First-principles data

[DFT-PBE] cubic lead titanium oxide, Pm-3m starting model: E − E(P4mm) = 41.07 meV/atom
[DFT-PBE] ordered W0.5Mo0.5O3 (space group #85), +1.5% isotropic strain within the (001) plane: mean atomic volume = 15 Å3/atom
[DFT-PBE] hexagonal barium titanium oxide, [0001]–[1-100] shear strain: +4.5%: theoretical smallest direct gap = 1.821 eV [observed: unstrained BaTiO3 (P4mm): smallest direct gap 3.05 eV (298 K, optical absorption)]
[TPSS] zincite (zinc monoxide): theoretical smallest direct gap = 0.917 eV [observed: band gap 3.37 eV (wurtzite)]
[PBE+D3(BJ)] WTiS2Te2 (space group #187): density of states N(E) averaged over approximately E_F ± 0.2 eV = 0.555 states/eV per atom, maximum local spin moment = 0.204 Bohr magnetons
[DFT-PBE] Fe (space group Fm-3m) (remark: doubtful): elastic constant C44 = 240.7 GPa, Poisson's ratio (Voigt–Reuss–Hill average) = 0.246, longitudinal acoustic velocity (polycrystalline average) = 7.586 km s⁻¹, transverse elastic wave velocity in the polycrystal = 4.400 km s⁻¹, Θ_D (elastic) = 667.2 K [observed: Fe (Im-3m): Poisson's ratio 0.29 (polycrystal, 295 K), longitudinal speed of sound 5950 m/s, or 5.95 km/s (298 K, electrolytic iron), transverse speed of sound 3224 m/s (293 K, soft iron); Fe (α, bcc, Im-3m): Debye temperature 467 K]
[TPSS] ordered W0.875Mo0.125 (space group #115), uniaxial strain ∥ [110]: -2%: theoretical E_gap = 0.0 eV
[DFT (LDA)] AlB5N6 (space group #156) (remark: doubtful: it includes the strain energy of another functional's geometry): formation energy = -1.4 eV per atom